DFT results

When rock-salt strontium oxide (#225) is calculated with DSH, the calculated minimum direct energy gap is 6.525 eV. As measured, it has a smallest direct gap of 5.79 eV (NaCl type, single crystal, 2 K, direct gap at X point).
We ran DSH on B<sub>3</sub>N<sub>2</sub>P (#119) (at 6 GPa) and found that its calculated minimum direct energy gap is 2.679 eV.
When NbTlO<sub>4</sub> (#30) is calculated with HSE06, the calculated minimum direct energy gap is 3.440 eV.
We ran DD-r2SCANH on Ga<sub>2</sub>Al<sub>2</sub>YN<sub>5</sub> (#160) (on the lattice of ScAl2Ga2N5) and found that its calculated minimum direct energy gap is 3.886 eV.
When magnesium metagermanate (MgGeO<sub>3</sub>) (#155) (on the lattice of MgSiO3) is calculated with GW (G0W0 from r2SCAN), the calculated minimum direct energy gap is 7.152 eV. Experimentally, unstrained MgGeO3 (Pbca) has an optical gap of 5.68 eV (polycrystal, 295 K, diffuse reflectance).
We ran TASK on tetragonal strontium carbide (#139) (+1% biaxial strain in the (100) plane) and found that its calculated minimum direct energy gap is 3.391 eV.
When SnLiN (#186) (on the lattice of LiGeN) is calculated with r2SCANh, the calculated minimum direct energy gap is 1.816 eV.
We ran DD-r2SCANH on rubidium lead iodide (RbPbI<sub>3</sub>) (#140) and found that its calculated minimum direct energy gap is 2.775 eV.
When Ga<sub>2</sub>AlP<sub>2</sub>Sb (#8) (-1% biaxial strain in the (100) plane) is calculated with HSE06, the calculated minimum direct energy gap is 1.380 eV.
We ran PBEsol+D3(BJ) on Sr2Sb2O7 (Imma) (-0.8% biaxial strain in the (001) plane) and found that its calculated minimum direct energy gap is 1.884 eV.
When reidite (zirconium silicate) is calculated with HSE06, the calculated minimum direct energy gap is 6.054 eV.
When Zr<sub>4</sub>HfS<sub>3</sub>Se<sub>7</sub> (#156) is calculated with HSE06+D3(BJ), the calculated minimum direct energy gap is 1.669 eV.
We ran HSE06 on MgBe2ZnSe4 (P-42m) and found that its calculated minimum direct energy gap is 3.496 eV and its hole eff. mass (directional harmonic avg.) is 0.395 m0.
We ran MGGAC on Al<sub>2</sub>AgO<sub>3</sub>Br (#8) (on the lattice of AgAl2O3I) and found that its calculated minimum direct energy gap is 1.940 eV.
When AuAgBa<sub>2</sub>O<sub>4</sub> (#12) is calculated with CAM-B3LYP, the calculated minimum direct energy gap is 5.882 eV, the arithmetic mean of the Voigt and Reuss shear moduli is 26.08 GPa, the isotropic Young's modulus in the Voigt–Reuss–Hill (VRH) scheme is 70.58 GPa, the Voigt-Reuss-Hill Poisson ratio ν<sub>VRH</sub> is 0.353, the polycrystalline longitudinal sound velocity is 3.945 km s⁻¹ and the isotropic aggregate V<sub>S</sub> is 1.879 km s⁻¹.
We ran N12-SX on Ag<sub>2</sub>SrSiSe<sub>4</sub> (#121) and found that its calculated minimum direct energy gap is 1.746 eV.